Calculated properties

SnSi3 (Pmmn) by GFN1-xTB (tight binding) => average volume per atom 24.2 Å³/atom
Cs₂SeF₂Cl₄ (I4/mmm) by PBEsol => average volume per atom 28.2 Å³/atom
HgAs₂ (Pna2₁) by r2SCAN => average volume per atom 27.6 Å³/atom
TiNbSn2As2 (P4mm) by BEEF-vdW => average volume per atom 20.4 Å³/atom
niobium (Fd3̄m) by PBEsol => average volume per atom 18.2 Å³/atom; vs experimental value: Nb (Im-3m): volume 18.07 Å³/atom (diffraction)
CdInAsS (R3m), uniaxially strained by -1.5% along [0001] by r2SCAN-L => average volume per atom 27.1 Å³/atom
RuPt₇ (Fm3̄m) by GFN1-xTB (tight binding) => average volume per atom 17.0 Å³/atom
KNa₂BN₂ (I4/mmm) by PBEsol+D3(BJ) => average volume per atom 14.5 Å³/atom
ordered In₀.₇₅Al₀.₂₅P₀.₂₅As₀.₇₅ (R3m), uniaxially strained by +3% along [11̄00] by r2SCAN => average volume per atom 26.7 Å³/atom
high-temperature tetragonal niobium oxyphosphate by r2SCAN => average volume per atom 12.1 Å³/atom; vs experimental value: NbPO5 (P4/n): volume 11.97 Å³/atom (298 K, diffraction)
ordered Si₀.₅Ge₀.₁₂₅Sn₀.₃₇₅ (R3m), biaxial ε∥ = +1%, (0001) plane by r2SCAN => average volume per atom 26.0 Å³/atom
Li₂BaS₂ (I4/mmm) by PET-OMat-S (machine-learned potential) => average volume per atom 20.6 Å³/atom
BaAgP (P6₃/mmc) by PBEsol => average volume per atom 25.2 Å³/atom; vs experimental value: volume 25.76 Å³/atom (diffraction)
TlCu₃O₂ (P2) by HISS => average volume per atom 16.5 Å³/atom
CoAgSn₄ (P4/mmm) by mBEEF => average volume per atom 21.9 Å³/atom
Pd₂Cu₂InSn (I4mm) by HSE06 => average volume per atom 16.8 Å³/atom